Ag2 Cd1 Ge1 S2 Se1 Te1 in P1
functional: MS2
remark: doubtful: it includes the strain energy of another functional's geometry
ΔE$_{f}$: -0.23 eV atom⁻¹

Cd1 O8 Sn3 Zn1 in Cm, ε_[010] = +0.5%, uniaxial
functional: r2SCAN+D3(BJ)-ATM
average ε$_{∞}$: 3.959
zero-frequency electronic refractive index (directional average): 1.990

Cr2 Ta1 in Fd-3m, ε_[111] = +1%, uniaxial
functional: PBEsol
remark: without LO-TO splitting
highest Γ-point phonon frequency: 419 1/cm

Ba1 Na2 Si1 Te4 in I-42m
functional: PET-OMAD-S+D3(BJ) (machine-learned potential)
remark: without LO-TO splitting
highest Γ-point phonon frequency: 351 1/cm

Bi1 Li1 Ru1 Zr1 in F-43m
functional: PBEsol on HSE06 bands+SOC
direction-averaged μ$_{e}$ at 300 K: 156.9 cm2/V·s
μ$_{h}$ (300 K, directional average): 114.8 cm2/V·s

dihafnium sulfide in P6$_{3}$/mmc, (0001) plane strained biaxially by -0.75%
functional: PBEsol
remark: doubtful
electronic DOS in a window of about ±0.2 eV centered on the Fermi energy: 0.489 states/eV per atom

calcium tungstate in P2/c, (100) plane strained biaxially by -0.8%
functional: r²SCAN
lowest Γ-point phonon frequency excluding acoustic modes (imaginary reported as negative): 84.01 1/cm
average ε$_{∞}$: 3.926
zero-frequency electronic refractive index (directional average): 1.981
measured: unstrained CaWO4 (I41/a): refractive index 1.92 (at 430 nm); unstrained CaWO4 (scheelite, I41/a): electronic permittivity 3.75 (along c)

InGa3S4Te2 in Cm
functional: PBEsol
remark: doubtful
reciprocal of the direction-averaged inverse hole effective mass: 0.504 m0

Cd1 Cs1 Na1 O2 in C2/m
functional: r²SCAN
remark: without LO-TO splitting
highest Γ-point phonon frequency: 466 1/cm

Al1 Cs1 S2 in C2/c
functional: r²SCAN
low-frequency dielectric constant: 7.0

Al2 As1 Ga1 P2 in P3m1
functional: PET-OMAD-S (machine-learned potential)
mean atomic volume: 21.2 A^3/atom

MgTiCuZn in F-43m
functional: WC
ΔE$_{f}$: -0.12 eV atom⁻¹

Rh5 W3 in Amm2
functional: r2SCAN+SOC
calculated band-gap energy: 0.00 eV

C2 Nb4 Sb1 Si1 in P-6m2
functional: PBEsol
ΔE$_{f}$: -0.57 eV atom⁻¹

Cs2 K2 Sb2 Zn1 in R-3m
functional: PBEsol
average electron effective mass: 0.25 m0

Au1 Ni2 in I4/mmm
functional: r²SCAN
net magnetization: 0.46 μB per atom

cubic cesium cadmium chloride
functional: CHGNet 0.3.0 (machine-learned potential)
mean atomic volume: 30.6 A^3/atom
measured: volume 28.12 Å³/atom (diffraction)

Ba3CoO6 in C2/m, on the lattice of Ba3IrO6
functional: PBEsol
net magnetization: 0.30 μB per atom

Ba1 Ca1 Zn1 in P4/nmm
functional: vdW-DF-cx
electronic DOS in a window of about ±0.2 eV centered on the Fermi energy: 0.946 states/eV per atom

Ca1 Co2 Pb2 Sc1 in P-3m1
functional: HSE06
calculated band-gap energy: 0.00 eV

L21 FeCo$_{2}$Ga
functional: HSE06
mean atomic volume: 12.2 A^3/atom
measured: volume 11.80 Å³/atom (diffraction)

Fe2 Mn1 Ni1 in I4/mmm, (001)-plane biaxial strain: +2%, cell clamped out of plane
functional: MEAM (force field)
lowest Γ-point phonon frequency excluding acoustic modes (imaginary reported as negative): 158.7 1/cm

Hf3Nb5Ru4 in I4/mmm, +1% uniaxial strain along [001]
functional: r2SCAN+D3(BJ)-ATM+SOC
electronic DOS in a window of about ±0.4 eV centered on the Fermi energy: 0.696 states/eV per atom
energy difference ΔE with respect to the unstrained lattice: 0.544 meV/atom
uniaxial stress (tension positive): 1.197 GPa

Li3NbS3Te in R3m, -1% biaxial strain in the (0001) plane
functional: PBEsol
lowest Γ-point phonon frequency excluding acoustic modes (imaginary reported as negative): 55.45 1/cm
average ε$_{∞}$: 3.649
zero-frequency electronic refractive index (directional average): 1.910
optical birefringence (extraordinary minus ordinary): 0.109

Hf2 Ta1 Zr1 in Fm-3m
functional: optB88-vdW
electronic DOS in a window of about ±0.2 eV centered on the Fermi energy: 1.791 states/eV per atom
mean Fermi velocity ⟨v$_{F}$⟩: 3.746 10⁵ m/s

gallium arsenate in I4$_{1}$/amd
functional: PBEsol
low-frequency dielectric constant: 54.4

TaAu2Al in P63/mmc
functional: EAM (force field)
remark: doubtful: it relaxed to a cell whose proportions differ from the given one's by over 8%
K$_{0}$: 107 GPa

Na1 Se1 Te1 Y1 in I2$_{1}$2$_{1}$2$_{1}$, (001) plane strained biaxially by +1.6%
functional: HSE06
calculated E$_{g}$^dir: 3.071 eV

As3 Hg1 Mg1 P1 Sn2 in P1, (001) plane strained biaxially by +2.25%
functional: PET-OMat-S (machine-learned potential)
energy difference ΔE with respect to the unstrained lattice: 5.399 meV/atom
mean in-plane stress σ$_{∥}$ (positive = tensile): 1.319 GPa

N1 Si1 Ti2 in P6$_{3}$/mmc
functional: r²SCAN
room-temperature resistivity: 12.8 μΩ cm

Al4 As1 N1 P2 in Pmm2
functional: GFN1-xTB (tight binding)
K$_{0}$: 73 GPa

Al2 S1 Se2 in C2/m
functional: r²SCAN
ΔE$_{f}$: -1.02 eV atom⁻¹